Computed values

Sn substituting for Pb (next to 4 S and 2 Te) in Pb2STe [P-1] (1 in 16) was studied in r2SCAN meta-GGA, where its lattice constant a equals 4.406 Å, its unit cell dimension b equals 7.576 Å, its c equals 7.701 Å, its average bond length at the dopant site (6 nearest neighbors) equals 3.041 Å and its ΔV_atom/V_atom equals -0.493 %.
Within r2SCAN meta-GGA, Fe at the Cu position (site 4 of 5) in monoclinic CoCu₇ [P2/m, no. 10] (sublattice concentration 1/28) is found to have a lattice constant a of 4.400 Å, a unit cell dimension b of 2.519 Å, a c of 8.392 Å, an average bond length at the dopant site (12 nearest neighbors) of 2.530 Å and a ΔV_atom/V_atom of -0.122 %.
monoclinic ordered Hf₀.₂Zr₀.₈C [C2/m, no. 12] was studied in r2SCAN meta-GGA, where its lattice constant a equals 5.752 Å, its unit cell dimension b equals 3.322 Å and its c equals 13.70 Å.
trigonal InGa₂TeSe₂ [P3m1, no. 156] was studied in r²SCAN+D3(BJ), where its lattice constant a equals 3.954 Å and its c equals 24.91 Å.
Within r2SCAN meta-GGA, trigonal K₃ZrNb₂O₉ [P3̄m1, no. 164] is found to have a lattice constant a of 5.740 Å and a c of 7.034 Å.
cubic lutetium trifluoride [Pm3̄m, no. 221] was studied in HSE06 hybrid DFT, where its lattice constant a equals 4.283 Å.
Within r²SCAN+D3(BJ), vanadium at the Hf position (site 1 of 2) in monoclinic TiHf₂TaSe₈ [P2/m, no. 10] (sublattice concentration 1/4) is found to have a lattice constant a of 6.235 Å, a unit cell dimension b of 3.595 Å, a c of 12.28 Å, an average bond length at the dopant site (6 nearest neighbors) of 2.554 Å and a ΔV_atom/V_atom of -2.788 %.
tetragonal La₃PtTe₂ [I4/mmm, no. 139] was studied in r2SCAN meta-GGA, where its lattice constant a equals 4.573 Å, its c equals 18.76 Å, its mass density equals 7.340 g/cc, its average nearest-neighbor distance equals 2.993 Å and its smallest interatomic separation equals 2.735 Å.
Within r2SCAN meta-GGA, Rh at the Zn position in chalcopyrite zinc tin arsenide (sublattice concentration 1/8) is found to have a lattice constant a of 5.902 Å, a c of 11.62 Å, an average bond length at the dopant site (4 nearest neighbors) of 2.360 Å and a ΔV_atom/V_atom of 0.055 %.
Within r2SCAN meta-GGA, tetragonal RuPtO₄ [I4₁md, no. 109] is found to have a lattice constant a of 6.375 Å and a c of 6.276 Å.
Within r2SCAN meta-GGA, orthorhombic Sr₄RuFeO₈ [Cmmm, no. 65] is found to have a lattice constant a of 5.544 Å, a unit cell dimension b of 12.50 Å and a c of 5.544 Å.
Si at the As position (next to 4 Al) in trigonal GaAl₃N₂As₂ [P3m1, no. 156] (sublattice concentration 1/8) was studied in r2SCAN meta-GGA, where its lattice constant a equals 3.528 Å, its c equals 11.98 Å, its average bond length at the dopant site (4 nearest neighbors) equals 2.372 Å and its ΔV_atom/V_atom equals -0.570 %.
Within r2SCAN meta-GGA, TaNb2Mo3 [Cmm2] is found to have a lattice constant a of 3.205 Å, a unit cell dimension b of 4.613 Å and a c of 13.56 Å.
Within r2SCAN meta-GGA, Pb substituting for In (site 1 of 2) in Ca2In3 [Fdd2] (1 in 18) is found to have a lattice constant a of 10.98 Å, a unit cell dimension b of 16.09 Å, a c of 6.425 Å, an average bond length at the dopant site (10 nearest neighbors) of 3.348 Å and a ΔV_atom/V_atom of 0.236 %.
Within r2SCAN meta-GGA, Hg at the Al position (site 1 of 2) in monoclinic ordered In₀.₇₅Al₀.₂₅N [Pm, no. 6] (sublattice concentration 1/4) is found to have a lattice constant a of 5.576 Å, a unit cell dimension b of 3.468 Å, a c of 12.08 Å, an average bond length at the dopant site (4 nearest neighbors) of 2.279 Å and a ΔV_atom/V_atom of 3.074 %.
CdIn5Al6N12 [Amm2] (close pair) was studied in r2SCAN meta-GGA, where its lattice constant a equals 10.23 Å, its unit cell dimension b equals 13.04 Å, its c equals 9.205 Å and its shortest Cd···Cd pair distance d_min equals 3.188 Å.
cubic ScNi₂In [Fm3̄m, no. 225] was studied in r2SCAN meta-GGA, where its lattice constant a equals 6.222 Å.
tetragonal Sc₃NiZn₂ [P4/mmm, no. 123] was studied in r2SCAN meta-GGA, where its lattice constant a equals 3.251 Å, its c equals 9.911 Å, its mass density equals 5.142 g/cc, its average nearest-neighbor distance equals 2.809 Å and its smallest interatomic separation equals 2.757 Å.
monoclinic BaCuCoF₆ [C2, no. 5] was studied in r2SCAN meta-GGA, where its lattice constant a equals 5.583 Å, its unit cell dimension b equals 8.973 Å and its c equals 5.585 Å.
orthorhombic ordered PbSe₀.₅Te₀.₅ [Pmmn, no. 59] was studied in r2SCAN meta-GGA, where its lattice constant a equals 4.482 Å, its unit cell dimension b equals 6.394 Å and its c equals 8.978 Å.
Within r2SCAN meta-GGA, orthorhombic NiSi₂P₃ [Imm2, no. 44] is found to have a lattice constant a of 3.509 Å, a unit cell dimension b of 11.07 Å, a c of 5.279 Å, a mass density of 3.366 g/cc, an average nearest-neighbor distance of 2.206 Å and a smallest interatomic separation of 2.169 Å. As measured, NiSi2P3 (Imm2) has a = 3.505, b = 11.071, c = 5.307 Å (X-ray diffraction, on the paper's own axes).
tetragonal Ag₂AlBS₄ [I4̄, no. 82] was studied in r2SCAN meta-GGA, where its lattice constant a equals 5.589 Å and its c equals 9.549 Å.
Sc4FeRh3 [I4/mmm] was studied in DFT (PBEsol), where its lattice constant a equals 4.465 Å, its c equals 12.62 Å, its mass density equals 7.190 g/cc, its average nearest-neighbor distance equals 2.721 Å and its smallest interatomic separation equals 2.713 Å.
Cd at the Mn position in tetragonal CsMnF₄ [P4/n, no. 85] (sublattice concentration 1/4) was studied in r2SCAN meta-GGA, where its lattice constant a equals 8.022 Å, its c equals 6.473 Å, its average bond length at the dopant site (4 nearest neighbors) equals 2.189 Å and its ΔV_atom/V_atom equals 3.820 %.
tetragonal SrAl₂Te₄ [I422, no. 97] was studied in r2SCAN meta-GGA, where its lattice constant a equals 8.405 Å and its c equals 6.716 Å.
Within r2SCAN meta-GGA, monoclinic HfTiMo₂N₄ [C2/m, no. 12] is found to have a lattice constant a of 12.30 Å, a unit cell dimension b of 2.937 Å and a c of 5.062 Å.
Within r2SCAN meta-GGA, Fe substituting for Si in SiO2 [I-42d] (6.25% Fe) is found to have a lattice constant a of 4.984 Å, a c of 7.222 Å, an average bond length at the dopant site (4 nearest neighbors) of 1.771 Å and a ΔV_atom/V_atom of 0.238 %.
Within r2SCAN meta-GGA, Lu substituting for Ca in CaV2O5 [P21/m] (1 in 4) is found to have a lattice constant a of 4.901 Å, a unit cell dimension b of 3.546 Å, a c of 11.33 Å, an average bond length at the dopant site (8 nearest neighbors) of 2.348 Å and a ΔV_atom/V_atom of -1.114 %.
Pd at the Ni position (4-fold site) in orthorhombic Sr₂RhNi₃Sb₄ [C222, no. 21] (sublattice concentration 1/9) was studied in r2SCAN meta-GGA (remark: doubtful: the k-mesh, or the interpolation on it, may be too coarse), where its lattice constant a equals 6.414 Å and its unit cell dimension b equals 6.464 Å.
Within r2SCAN meta-GGA, TaNb2Mo5 [I4/mmm] is found to have a lattice constant a of 4.527 Å, a c of 12.81 Å, a mass density of 10.71 g/cc, an average nearest-neighbor distance of 2.766 Å and a smallest interatomic separation of 2.763 Å.
F at the O position (site 2 of 3) in monoclinic RbTaP₂O₈ [C2/m, no. 12] (sublattice concentration 1/24) was studied in r2SCAN meta-GGA, where its lattice constant a equals 8.708 Å, its unit cell dimension b equals 5.299 Å, its c equals 8.292 Å, its mean separation between the doped site and its nearest neighbour (NN) equals 1.559 Å and its ΔV_atom/V_atom equals 0.393 %.
Ge at the Mg position (site 1 of 2) in orthorhombic magnesium orthovanadate [Cmce, no. 64] (sublattice concentration 1/6) was studied in DFT (PBEsol), where its lattice constant a equals 6.120 Å, its unit cell dimension b equals 11.43 Å, its c equals 8.395 Å, its average bond length at the dopant site (6 nearest neighbors) equals 2.176 Å and its ΔV_atom/V_atom equals 2.466 %.